DFT results

AM05 run on cubic strontium titanate, Ir(Sr) defect, sublattice concentration 1/8 (remark: doubtful: the cell's symmetry or starting geometry may have kept it from a lower structure) finished: net μ_spin per cell = 3.001 Bohr magnetons, highest spin moment of any atom = 2.343 Bohr magnetons
MS-PBEl run on HfZrS2Te2 [C2/m, No. 12], freestanding sheet, 1 ML (remark: doubtful: it includes the strain energy of another functional's geometry) finished: E_form = -1.21 eV atom⁻¹
r2SCAN run on FePt2Ni [P4/mmm, No. 123], Cd(Ni) defect, x_Cd = 12.5% finished: unit cell dimension a = 3.884 Å, c lattice constant = 3.658 Å, ⟨dNN⟩ (dopant site, 12-fold coordination) = 2.768 Å, lattice volume change on a per-atom basis = 1.980 %
r2SCAN run on CaLa [P4/nmm] finished: mean density of states in a window of roughly ±0.2 eV centred on EF = 1.290 states/eV per atom
HISS run on Ca3NiAl3Si2 [P-62m] finished: calculated energy gap = 0.00 eV
r2SCAN run on PdAu4In2 [Cmmm, No. 65], v(Au)⁰ defect (site 1 of 2), 28 atoms per supercell finished: mean density of states in a window of roughly ±0.4 eV centred on EF = 0.354 states/eV per atom
AM05 run on Ag3SbTe4 [C2/m, No. 12] finished: mean density of states in a window of roughly ±0.4 eV centred on EF = 0.438 states/eV per atom
PET-OMat-S (machine-learned potential) run on CdCoO2 [P4/mmm, No. 123] finished: Debye temperature from elastic constants = 390.0 K
PET-OMat-S (machine-learned potential) run on SrZnBiSb (100) surface [I4/mmm, No. 139], slab thickness = 11.2 Å (remark: doubtful: the cell's symmetry or starting geometry may have kept it from a lower structure) finished: surface formation energy = 0.47 J/m2
OFR2 run on A15 Ti3Au, As(Au) defect, sublattice concentration 1/8 finished: mean density of states in a window of roughly ±0.4 eV centred on EF = 1.023 states/eV per atom
HSEsol run on Fe3Ge [Fm-3m, No. 225] finished: mean density of states in a window of roughly ±0.4 eV centred on EF = 0.584 states/eV per atom, spin polarization near the Fermi level = -62.91 %, highest spin moment of any atom = 2.989 Bohr magnetons [lab value: Fe3Ge (Pm-3m): ordered moment 2.2 μB (for Fe, magnetization and Mossbauer spectroscopy)]
HSE06 run on Lu4SnGeTe2 [I-4, No. 82] finished: calculated energy gap = 0.78 eV
r2SCAN run on CoNi2 (010) surface [C2/c, No. 15], slab thickness = 11.0 Å finished: surface formation energy = 2.65 J/m2
r2SCAN run on cadmium indate (CdIn2O4) [I41/amd, No. 141], Se(In) defect, sublattice concentration 1/8 finished: unit cell dimension a = 6.547 Å, c lattice constant = 9.269 Å, lattice volume change on a per-atom basis = 2.036 %
CAM-B3LYP run on Hf2Sn2S3Se5 [P3m1, No. 156] finished: calculated largest energy gap near the Fermi level = 3.603 eV, calculated E_gap (HOMO-LUMO) = 3.603 eV
r²SCAN+SOC run on CdHgZn2Te4 [Cm], Bi substituting for Hg, 1 in 4 (remark: doubtful: it includes the strain energy of another functional's geometry) finished: substitutional energy = 1.48 eV